First-principles data

[PBEsol] VTaC2 in No. 164: cell volume per atom = 10 Å³ per atom
[rev-vdW-DF2] boron nitride in No. 187, at 6 GPa: relative change in volume ΔV/V0 = -10.37 %
[EAM (force field)] CuAl3 in I4/mmm: cell volume per atom = 16 Å³ per atom
[PBEsol] Sb2AlP3 in No. 119: heat of formation = 0.1 eV/atom
[PBEsol] Ti3CdN in Pm-3m (remark: without LO-TO splitting): highest Γ-point phonon frequency = 629 cm^-1
[PBE0@PBE] RbSnAs in P63mc (remark: doubtful: the step to a band edge, which was taken from another method's bands, may not hold here): computed minimum direct band gap = 1.103 eV
[PBE0@PBE] diamond (carbon): computed bandgap = 5.9 eV; vs measured: band gap 5.4 eV (diamond, 300 K)
[PBEsol] beta1-ZnNi in No. 123 (remark: without LO-TO splitting): highest Γ-point phonon frequency = 267 cm^-1
[PET-OMat-S (machine-learned potential)] GaAl2As2Sb in I-4m2 (remark: doubtful): average lattice thermal conductivity at room temperature = 26.45 W/(m K), κL (⊥ c, 300 K) = 29.18 W/(m K), c-axis lattice thermal conductivity at room temperature = 20.98 W/(m K), average κL at room temperature (isotopically pure) = 26.82 W/(m K)
[PBEsol] delafossite CuGaO2 in R-3m, at 10 GPa: relative change in volume ΔV/V0 = -5.468 %
[PBEsol] HfIr3 in Pm-3m: elastic constant C44 = 227.8 GPa, Poisson's ratio (Hill) = 0.267, longitudinal acoustic velocity (polycrystalline average) = 5.069 km/s, polycrystalline transverse sound velocity = 2.857 km/s, Debye temperature from elastic constants = 383.1 K
[GW (G0W0 from PBEsol)] KCaF3 in Pm-3m: computed minimum direct band gap = 10.15 eV; vs measured: KCaF3 (Pnma): band gap 10.86 eV
[PBEsol] griceite (lithium fluoride), (111) in-plane biaxial strain of +1%: average lattice thermal conductivity at room temperature = 12.11 W/(m K), κL (⊥ c, 300 K) = 12.02 W/(m K), c-axis lattice thermal conductivity at room temperature = 12.29 W/(m K), average κL at room temperature (isotopically pure) = 12.18 W/(m K); vs measured: unstrained LiF (Fm-3m): thermal conductivity 11.3 W/(m K) (300 K), thermal conductivity 14.2 W/(m K) (295 K, experimental value quoted from Sirdeshmukh's Alkali Halides handbook)
[PBEsol] lunar caustic in No. 167: lowest optical phonon frequency at Γ (imaginary shown as negative) = 17.96 cm^-1
[PBEsol] scandium monoarsenide in No. 225, lattice parameters set to ScP values: electron-phonon resistivity at 300 K = 10 micro-ohm cm; vs measured: unstrained ScAs (Fm-3m): resistivity 219 μΩ cm (powder, 300 K, four-lead)
[PBE] cubic aluminium arsenide, (111) in-plane biaxial strain of -0.8%: hole effective mass mh* harmonically averaged over directions = 0.243 m0